Simulation summary

ZnSnF6 in R-3, #148 | PBE0 | computed smallest direct band-gap energy E_g,dir: 7.11 eV | computed electronic band gap E_g with SOC included: 7.10 eV | density: 4.26 g/cm³
PbBrF in P4/nmm, #129 | HSE06+D3 | computed smallest direct band-gap energy E_g,dir: 3.54 eV | density: 7.86 g/cm³ | energy above the convex hull of competing phases: -39 meV atom⁻¹
brannerite-type ZnV2O6 in C2/m, #12 | HSE | computed smallest direct band-gap energy E_g,dir: 3.72 eV [measured: smallest direct gap 2.6 eV (powder, diffuse reflectance)]
PbCuBS3 in P213 | HSE | computed smallest direct band-gap energy E_g,dir: 2.27 eV
ThCu2P2 in P-3m1 | HSE | computed smallest direct band-gap energy E_g,dir: 0.96 eV
PbFCl-type CaBrF in P4/nmm, #129 | HSE | computed smallest direct band-gap energy E_g,dir: 6.61 eV
Ba2BiNbO6 in Fm-3m, #225 | HSE | computed smallest direct band-gap energy E_g,dir: 3.25 eV [measured: Ba2BiNbO6 (double perovskite, R-3): smallest direct gap 3.24 eV (film, UV-vis transmission and reflection)]
Y3CNF2 in R3m, #160 | HSE | computed smallest direct band-gap energy E_g,dir: 1.40 eV | density: 5.32 g/cm³
Sc2CCl2 in R-3m, #166 | HSE | computed smallest direct band-gap energy E_g,dir: 2.03 eV
LiSrBi in Pnma, #62 | HSE | computed smallest direct band-gap energy E_g,dir: 1.04 eV
ScF3 in Pnma, #62 | r2SCAN+rVV10 | computed smallest direct band-gap energy E_g,dir: 6.59 eV
Na2TaNbO6 in R3, #146 | HSE | computed smallest direct band-gap energy E_g,dir: 4.25 eV
Sr(OH)2 in Pnma, #62 | HSE | computed smallest direct band-gap energy E_g,dir: 6.17 eV
Cu4TiSe4 in P-43m, #215 | HSE | computed smallest direct band-gap energy E_g,dir: 2.28 eV [measured: smallest direct gap 1.35 eV (cubic, Cu-disordered, powder, UV-Vis spectrophotometry)]
Cs3YAs2 in Ibam, #72 | HSE | computed smallest direct band-gap energy E_g,dir: 1.35 eV
ScSBr in Pmmn, #59 | HSE | computed smallest direct band-gap energy E_g,dir: 3.13 eV